First-principles data

Compound & Space group & Functional & Volume [Å³/atom] & experiment \\
\hline
Hg$_{5}$Zn$_{2}$Te$_{7}$ (mercury zinc telluride) & I$\bar{4}$m2, tetragonal & SG4 & 32.6 & - \\
Ga & Cmcm, orthorhombic & optB88-vdW & 20.0 & volume = 18.68 Å³/atom (257 K, diffraction) \\
ordered Sn$_{0.5}$Si$_{0.5}$O$_{2}$ & P2/c, monoclinic & rigid-ion Morse (force field) & 10.3 & - \\
intermetallic LaZnGa & Imm2, orthorhombic & N12 & 21.8 & - \\
Mg$_{4}$CoPt$_{3}$Sb$_{4}$ (magnesium cobalt platinum antimonide) & P$\bar{4}$3m, cubic & HSE & 20.0 & - \\
ordered W$_{0.5}$Mo$_{0.5}$S$_{1.5}$Te$_{0.5}$ & P3m1, trigonal & r²SCAN+rVV10 & 19.7 & - \\
intermetallic TaRh & P4/mmm, tetragonal & BLYP & 16.6 & - \\
intermetallic PtNi$_{4}$Al$_{5}$ & P4/mmm, tetragonal & HSE & 12.3 & - \\